Calculated properties

[PBEsol] MgZn2S3 (P3m1): calculated Eg = 2.28 eV
[r2SCAN] ordered Cs₂Mo₀.₅W₀.₅O₂S₂ (C2): CBM effective mass = 2.36 m₀
[BEEF-vdW] SrLaPd2As2 (C2/m): average DOS within approximately ±0.4 eV of the Fermi level = 0.391 states/eV per atom
[HSE06] SrAgO2 (P4/mmm), -0.8% uniaxial strain along [001]: average DOS within approximately ±0.2 eV of the Fermi level = 0.127 states/eV per atom, strain energy = 0.437 meV per atom, uniaxial stress (tension positive) = -1.122 GPa
[r2SCAN] TiNiAl2 (P4/mmm): bulk modulus = 141 GPa
[r²SCAN+rVV10] PtSn₃S₃Se₅ (P3m1): CBM effective mass = 0.49 m₀
[PBEsol] In3GaP4 (Pm): calculated smallest valence-to-conduction band gap at the same k-point = 0.633 eV [observed: In0.75Ga0.25P (P63mc): band gap = 1.6 eV (nanostructure, 10 K, photoluminescence assigned to band-to-band emission)]
[r2SCAN] InZnLu₂ (P4/mmm): V/N = 22.6 Å³ per atom